Calculations on MgLaScO₄ [I4mm, no. 107] (pressurized to 2 GPa) with PBEsol yield an average volume per atom of 11.9 Å³/atom.
With LDA, we obtain for Cu2NI [I-4m2] an average volume per atom of 18.8 Å³/atom.
Calculations on Hf5CN4 [R-3m] (+1.5% uniaxial strain along [1-100]) with PET-MAD-S 1.6 (machine-learned potential) yield an average volume per atom of 11.9 Å³/atom.
Calculations on lithium sulphide [Pnma, no. 62] with PET-OMAD-S (machine-learned potential) yield an average volume per atom of 14.0 Å³/atom. In experiments on Li2S (Fm-3m), the volume is 15.62 Å³/atom (diffraction).
Calculations on TaReS₂Te₂ [Imm2, no. 44] with PBEsol yield an average volume per atom of 22.2 Å³/atom.
Calculations on Nb₂BAs [P6₃/mmc, no. 194] with MACE-MPA-0 (machine-learned potential) yield an average volume per atom of 14.8 Å³/atom.
Calculations on zinc sulphide [P6₃mc, no. 186] with PET-MAD-S 1.6 (machine-learned potential) yield an average volume per atom of 19.6 Å³/atom. Experiment gives ZnS (16-layer polytype, P63mc) a volume of 19.78 Å³/atom (diffraction).
Calculations on Y₃AlO₆ [Cm, no. 8] with PBEsol yield an average volume per atom of 13.9 Å³/atom.
With AM05, we obtain for magnesium tin nitride [R-3m, no. 166] an average volume per atom of 15.3 Å³/atom.
Calculations on HfV₃Si₈ [Amm2, no. 38] (-0.75% uniaxial deformation along [001]) with PET-OMat-S (machine-learned potential) yield an average volume per atom of 13.8 Å³/atom.
With PBEsol, we obtain for NaAgTa₂O₆ [R3, no. 146] (pressurized to 2 GPa) an average volume per atom of 11.8 Å³/atom.
With PBE, we obtain for Y₂GaAlO₆ [P-6m2, no. 187] an average volume per atom of 12.4 Å³/atom.
Calculations on Li₂TaNbO₆ [Amm2, no. 38] (biaxial ε∥ = -0.75%, (100) plane) with PBEsol yield an average volume per atom of 13.8 Å³/atom.
Calculations on HfPb [Pm-3m, no. 221] with r2SCAN+rVV10 yield an average volume per atom of 22.9 Å³/atom.
With PBEsol, we obtain for TaWC₂ [P4/mmm, no. 123] (biaxial ε∥ = -1.5%, (001) plane) an average volume per atom of 10.3 Å³/atom.
Calculations on B6NSb5 [P3m1] with PET-OMat-S (machine-learned potential) yield an average volume per atom of 16.6 Å³/atom.